In2GaAl3N6 [Cm], +4.5% [100]/[010] shear strain by LAK → electron band mass 0.24 m₀
Mg4MnO5 [R-3m], +1.6% uniaxial strain along [0001] by MS2 → max. atomic spin moment ms 4.484 Bohr magnetons
half-Heusler ScPdSb by GW (G0W0 from PBE) → calculated energy band gap 0.52 eV [experimental value: band gap 0.23 eV]
In4Ga4S3Se5 [P3m1], +4.5% [1-100]/[0001] shear strain by PET-OMat-S+D3(BJ) (machine-learned potential) → strain-induced change in total energy 1.200 meV per atom, σ_shear 0.285 GPa
In2Ga3Al3N8 [Pm], biaxially strained by -3% in the (001) plane by PBEsol+D3(BJ) → calculated minimum vertical band gap 0.887 eV
Ti2CGe MAX phase [P63/mmc], +3% uniaxial strain along [0001] by SevenNet-l3i5 (machine-learned potential) → strain-induced change in total energy 5.883 meV per atom, uniaxial stress (+ tensile, − compressive) 4.723 GPa
LaNdBi2 [R-3m], -3% biaxial strain in the (0001) plane by PBE → cell parameter a 4.523 Å, unit-cell edge length c 23.71 Å, volumetric mass density 8.314 g cm⁻³, mean nearest-neighbour distance 3.264 Å, minimum first-shell coordination distance d_min of La 3.297 Å, longest La–neighbour distance in the first coordination sphere 3.297 Å
RbO4Cl [Cmcm] by r2SCAN → calculated minimum vertical band gap 6.343 eV
La2Ti2O7 [Cmc21] by r2SCAN → cell parameter a 3.909 Å, b-axis lattice constant 25.59 Å, unit-cell edge length c 5.579 Å, volumetric mass density 5.778 g cm⁻³, mean nearest-neighbour distance 1.975 Å, minimum first-shell coordination distance d_min of La 2.421 Å [experimental value: La2Ti2O7 (P21): density 5.6 g/cm³]
Ag2NiSn [P4/nmm], +3% (110) biaxial strain, out-of-plane dimension fixed by PET-MAD-S 1.6 (machine-learned potential) → strain-induced change in total energy 16.12 meV per atom, half-trace of the in-plane stress tensor (compression negative) 4.757 GPa
ordered Cd0.5Zn0.5Te [R3m], +2.4% [1-100]/[0001] shear strain by bond-order (force field) → strain-induced change in total energy 1.149 meV per atom, σ_shear 0.497 GPa
YGa4N5 [C2/m] by PBEsol → electron band mass 0.15 m₀